{"formula": "(11-20)-oriented InKS2 surface", "sg": "R-3m", "case": "3.9 Å film", "xc": "DFT (LDA)", "electron affinity χ [eV]": 2.92}
{"formula": "CuCoSi2", "sg": "Pmn21", "xc": "DFT-PBE", "near-Fermi-level density of states (DOS, window half-width ≈ 0.2 eV) [states/eV per atom]": 0.395}
{"formula": "PtNiAl2", "sg": "I4/mmm", "case": "(100) surface, 4.1 Å film", "xc": "DFT (LDA)", "WF [eV]": 4.90}
{"formula": "Ga3Zr", "sg": "C2/m", "case": "neutral point defect H_i, 32-atom cell", "xc": "DFT (r2SCAN)", "near-Fermi-level density of states (DOS, window half-width ≈ 0.4 eV) [states/eV per atom]": 0.222}
{"formula": "In4GaAlP6", "sg": "Cm", "xc": "DFT-PBE", "average volume per atom [Å^3/atom]": 24.4}
{"formula": "(110)-oriented NbTiSi4 surface", "sg": "F222", "case": "4.1 Å film", "xc": "DFT-PBE", "WF [eV]": 4.11}
{"formula": "(010)-oriented ordered GaP0.4As0.6 surface", "sg": "Cm", "case": "5.9 Å film", "xc": "HSE06@PBE", "remark": "doubtful: the k-points may have missed a band edge, or a crossing of bands", "calculated minimum direct band gap [eV]": 1.300, "experiment": "bulk GaP0.4As0.6 (alloy, F-43m): band gap = 1.91 eV (300 K)"}
{"formula": "Si2CGe", "sg": "R3m", "case": "point defect N_C (site 2 of 2), 1 in 8", "xc": "DFT-PBEsol", "substitutional energy [eV]": -0.24}
{"formula": "(010)-oriented ordered PbS0.5Te0.5 surface", "sg": "C2/m", "case": "17.6 Å film", "xc": "HSE06@PBE", "calculated E_gap [eV]": 1.18}
{"formula": "HfAl2CdO6", "sg": "P-3m1", "case": "point defect Ag_Cd, 1 in 4", "xc": "MACE-MPA-0 (machine-learned potential)", "substitutional energy [eV]": 2.73}
{"formula": "CuY", "sg": "Pm-3m", "xc": "DFT-PBEsol", "near-Fermi-level density of states (DOS, window half-width ≈ 0.2 eV) [states/eV per atom]": 0.582, "average band velocity magnitude at EF [10⁵ m/s]": 5.840}
{"formula": "CdI2-type HfS2", "case": "sheet, 3 layers", "xc": "GLLB-SC", "calculated E_gap [eV]": 2.15, "experiment": "bulk HfS2 (P-3m1): band gap = 2.0 eV (indirect)"}
{"formula": "(010)-oriented RbCsSiBrI5 surface", "sg": "Imm2", "case": "15.9 Å film", "xc": "MS2", "remark": "doubtful: it includes the strain energy of another functional's geometry", "surface energy σ [J m-2]": 0.08}
{"formula": "(001)-oriented Nb2TaC3 surface", "sg": "Immm", "case": "14.3 Å film", "xc": "vdW-DF-cx", "WF [eV]": 4.03}
{"formula": "Nb3S4", "sg": "P63/m", "xc": "DFT-PBEsol", "near-Fermi-level density of states (DOS, window half-width ≈ 0.4 eV) [states/eV per atom]": 0.404}
{"formula": "(010)-oriented CuLi2O2 surface", "sg": "Immm", "case": "3.7 Å film", "xc": "DFT-PBEsol", "average nearest-neighbor distance ⟨dNN⟩ [Å]": 1.883, "z_max − z_min of the slab's atomic positions [Å]": 1.848, "minimum distance between any two atoms [Å]": 1.868}
{"formula": "(11-20)-oriented CuCo surface", "sg": "P-6m2", "case": "8.6 Å film", "xc": "DFT-PBEsol", "surface energy σ [J m-2]": 2.35}
{"formula": "Al5Cu2Rh5NbTi", "sg": "P4mm", "xc": "DFT-PBEsol", "theoretical density [g cm⁻³]": 8.034, "average nearest-neighbor distance ⟨dNN⟩ [Å]": 2.571, "lattice parameter along the a axis [Å]": 2.921, "unit cell dimension c [Å]": 22.22, "mean separation ⟨d⟩ between titanium and its 14 closest neighbors [Å]": 2.809, "mean separation ⟨d⟩ between niobium and its 14 closest neighbors [Å]": 2.912}
{"formula": "BN", "sg": "Fmm2", "case": "sheet, 2 layers", "xc": "HSE06@PBE", "ionization potential (IP) [eV]": 6.56}
{"formula": "AlNbN2", "sg": "P-3m1", "case": "neutral point defect Nb_Al, under +2.4% of biaxial strain in the (0001) plane (on the ordered crystal's own axes), 36-atom cell, from the pure elements", "xc": "DFT-PBE", "remark": "doubtful", "E_form [eV]": 1.24}
{"formula": "ScInAlN3", "sg": "P3m1", "case": "neutral N vacancy (next to 3 In and 3 Sc), under -1.5% of biaxial strain in the (0001) plane, 24-atom cell", "xc": "DFT-PBEsol", "calculated largest Eg near the Fermi energy [eV]": 1.174, "calculated highest occupied to lowest unoccupied eigenvalue gap [eV]": 0.000}
{"formula": "(001)-oriented ZnMn2S3 surface", "sg": "Immm", "case": "21.4 Å film", "xc": "DFT (LDA)", "remark": "not the ground state", "WF [eV]": 3.91}
{"formula": "L10 PtNi", "case": "neutral point defect Va_Pt, 32-atom cell, Pt-rich", "xc": "DFT-PBEsol", "E_form [eV]": 1.94}
{"formula": "PdRuSi4", "sg": "R-3m", "xc": "DFT (r2SCAN)", "near-Fermi-level density of states (DOS, window half-width ≈ 0.4 eV) [states/eV per atom]": 0.335}